{"formula": "CsNaTe", "sg": "P4/nmm, No. 129", "xc": "r²SCAN", "volume [Å^3/atom]": 40.7}
{"formula": "cubic Na3PS4", "case": "without spin polarization", "xc": "r2SCAN+rVV10", "volume [Å^3/atom]": 20.7, "expt.": "Na3PS4 (P-421c): volume 21.44 Å³/atom (300 K, diffraction)"}
{"formula": "La2Ni9Sb", "sg": "Cmmm, No. 65", "xc": "r²SCAN", "volume [Å^3/atom]": 14.8}
{"formula": "In2SiS4", "sg": "C2/m, No. 12", "xc": "r²SCAN", "volume [Å^3/atom]": 21.4}
{"formula": "ordered SnTe0.75Se0.25", "sg": "P2/c, No. 13", "xc": "r2SCAN+rVV10", "volume [Å^3/atom]": 30.4}
{"formula": "ReIrGa2", "sg": "Fm-3m", "xc": "r²SCAN", "volume [Å^3/atom]": 14.0}
{"formula": "Ge(SeO3)2", "sg": "P21/c, No. 14", "xc": "HSE06", "volume [Å^3/atom]": 14.3}
{"formula": "ZrP2O7", "sg": "Pnnm, No. 58", "xc": "PBE0", "volume [Å^3/atom]": 15.6, "expt.": "ZrP2O7 (Pbca): volume 14.01 Å³/atom (diffraction)"}